[HSE06] ordered BaZr₀.₅Ti₀.₅O₃ (Fm3̄m): theoretical VBM–CBM gap = 3.82 eV [expt.: BaZr0.5Ti0.5O3 (alloy, Pm-3m): band gap 3.3 eV (diffuse reflectance)]